compound, symmetry, case, theory, remark, result, measured
W2SSe3, P3m1, "neutral Se vacancy (site 2 of 3), 24-atom cell", HSE, -, computed largest energy gap near the Fermi level 0.777 eV; computed energy of the lowest unoccupied state relative to the highest occupied state 0.777 eV, -
BaSr3S6, Imm2, -, r²SCAN, doubtful, m_e* 0.63 m_e, -
Y2Sc2InN5, "C2/m, monoclinic", "neutral N monovacancy (next to 2 In, 1 Sc and 3 Y), 30-atom cell, μ_i = μ_i(pure element)", r²SCAN, -, defect formation energy 2.93 eV, -
Mg2AlN2I, "I-4m2, tetragonal", "neutral I monovacancy, supercell of 30 atoms", GGA-PBEsol, -, total magnetic moment per cell 0.969 Bohr magnetons; largest single-site spin moment (m_max) 0.019 Bohr magnetons, -
Hf2SiGeO8, "Immm, orthorhombic", -, SevenNet-l3i5 (machine-learned potential), -, arithmetic mean of the Voigt and Reuss shear moduli 115.6 GPa; isotropic Young's modulus in the Voigt–Reuss–Hill (VRH) scheme 296.1 GPa; maximum zone-centre phonon frequency ω_max of the modelled cell 780.3 1/cm; mixing energy relative to HfGeO4 and HfSiO4 in the Cmmm structure -0.890 meV/atom; Poisson's ratio ν_H in the Hill approximation 0.281; v_L (polycrystal) 7.096 km s⁻¹, -
Ta2Mo2Se5S3, -, ultrathin sheet, PET-OMat-S (machine-learned potential), -, formation energy -0.83 eV atom⁻¹, -
t-Se, -, "neutral vacancy, (0001) biaxial strain ε = +3%, 27-atom cell, relative to the pure elements", rVV10, doubtful, defect formation energy 1.20 eV, -
CdCl2, "R-3m, rhombohedral", -, DFT-LDA, -, computed lowest direct bandgap 3.324 eV, "band gap = 6.4 eV (single crystal, near-normal-incidence reflectance)"
TiSnSe4, "P-3m1, trigonal", "neutral Ti monovacancy, supercell of 24 atoms", rSCAN, -, D(E) averaged from about 0.4 eV below to about 0.4 eV above E_F 0.290 states/eV per atom, -
PtHg2, "P4/mmm, tetragonal", "Co substituting for Pt, 1/8 substitution", GGA-PBEsol, -, ΔE_sub 0.90 eV, -
SnGeSi2O8, "P3, trigonal", -, HSE, doubtful: it includes the strain energy of another functional's geometry, mixing energy relative to GeSiO4 and SnSiO4 in the P321 structure -7.917 meV/atom, -
(100)-oriented Pt2GeSi surface, "Pmn21, orthorhombic", film 7.3 angstroms in thickness, GGA-PBE, -, D(E) averaged from about 0.2 eV below to about 0.2 eV above E_F 0.410 states/eV per atom, -
Ga3PAs2, "P3m1, trigonal", "neutral P monovacancy, 24-atom cell, μ_i = μ_i(pure element)", WC, doubtful: it includes the strain energy of another functional's geometry, defect formation energy 3.07 eV, -
Co3S4, "I41/amd, tetragonal", "Zn substituting for Co (4-fold site), 1/12 substitution", GGA-PBEsol, doubtful: it includes the strain energy of another functional's geometry, ΔE_sub 0.27 eV, -
MgCdZn4O6, P3m1, "neutral Zn vacancy (site 3 of 4), 36-atom cell", GGA-PBEsol, "doubtful: the moment doesn't fit the electron count, so bands are partly filled on this k-mesh", total magnetic moment per cell 0.932 Bohr magnetons; largest single-site spin moment (m_max) 0.188 Bohr magnetons, -
Ta3Co2WMo3, "R3, rhombohedral", -, MACE-MPA-0 (machine-learned potential), -, arithmetic mean of the Voigt and Reuss shear moduli 65.91 GPa; isotropic Young's modulus in the Voigt–Reuss–Hill (VRH) scheme 179.0 GPa; maximum zone-centre phonon frequency ω_max of the modelled cell 177.8 1/cm; mixing energy relative to TaWMo and TaCoMo in the P3m1 structure 16.18 meV/atom, -